Simulation summary

According to CHGNet 0.3.0 (machine-learned potential), RhNa₂ (Fm3̄m, no. 225) has an average volume per atom of 26.4 A^3/atom.
At the DFT-PBEsol level, NiTa (P4/nmm, no. 129) (+0.75% equibiaxial strain in (001)) shows an average volume per atom of 14.2 A^3/atom.
At the DFT-r2SCAN level, InGaSSe2 (Cc) shows an average volume per atom of 26.5 A^3/atom.
According to DFT-PBEsol, CeSn3O8 (Pm-3m) has an average volume per atom of 11.6 A^3/atom.
According to DFT-r2SCAN, ordered HgSe₀.₂Te₀.₈ (Imm2, no. 44) has an average volume per atom of 34.2 A^3/atom.
According to DFT-PBEsol, TiNa₂TeO₆ (R3̄, no. 148) has an average volume per atom of 11.1 A^3/atom.
When unstrained LaGaO3 (R-3c) is measured, the volume is 11.91 Å³/atom (diffraction). According to DFT-r2SCAN, rhombohedral perovskite lanthanum gallate (-2% uniaxial strain parallel to [0001]) has an average volume per atom of 11.7 A^3/atom.
At the r2SCAN+SOC level, Li₅LuF₈ (I4̄m2, no. 119) shows an average volume per atom of 9.7 A^3/atom.
According to r2SCAN+D3(BJ)-ATM, Ag₂TeI₄ (I4/m, no. 87) (-0.8% equibiaxial strain in (100)) has an average volume per atom of 35.3 A^3/atom.
According to DFT-PBEsol, Ag₂Y (I4/mmm, no. 139) has an average volume per atom of 20.5 A^3/atom.
According to DFT-r2SCAN, SrH₂GeO₂BrCl (Cm, no. 8) has an average volume per atom of 17.0 A^3/atom.
At the PET-OMat-S (machine-learned potential) level, Ge3SSe2 (C2/m) shows an average volume per atom of 21.9 A^3/atom.
According to DFT-HSE06, CuPt-ordered In₀.₅Al₀.₅P (R3m, no. 160) (-3% equibiaxial strain in (0001)) has an average volume per atom of 21.9 A^3/atom.
According to DFT-HSE06, Ga₂MgAs₂O₇ (R32, no. 155) has an average volume per atom of 13.8 A^3/atom.
According to SCAN+rVV10, ordered Ba₂Mg₀.₅Zn₀.₅ (P4/mmm, no. 123) has an average volume per atom of 45.7 A^3/atom.
At the DFT-PBEsol level, PdCa₂H₄ (I4/mmm, no. 139) shows an average volume per atom of 11.9 A^3/atom.
According to r2SCAN+D4, CdLiNaO₂ (P3m1, no. 156) (-1.5% equibiaxial strain in (112̄0)) has an average volume per atom of 12.0 A^3/atom.
According to DFT-HSE06, ZnGa₃Ir₄ (P4/mmm, no. 123) has an average volume per atom of 13.7 A^3/atom.
According to r2SCAN+SOC, In₃Se₂SF₃ (R32, no. 155) has an average volume per atom of 18.5 A^3/atom.
According to DFT-HSE06, PdSe₂F (C222₁, no. 20) (+1% uniaxial strain parallel to [100]) has an average volume per atom of 19.1 A^3/atom.
At the PET-MAD-S 1.6 (machine-learned potential) level, BiTi₂Sb₃ (Fmm2, no. 42) shows an average volume per atom of 22.5 A^3/atom.
At the DFT-r2SCAN level, ordered PtSi₀.₇₅Ge₀.₂₅ (Pm, no. 6) (-1% uniaxial strain parallel to [001]) shows an average volume per atom of 15.4 A^3/atom.
According to DFT-HSE06, PbCdGe₂P₄ (I4̄, no. 82) has an average volume per atom of 24.2 A^3/atom.
According to DFT-PBEsol, Ga₇Pd (Fm3̄m, no. 225) has an average volume per atom of 16.5 A^3/atom.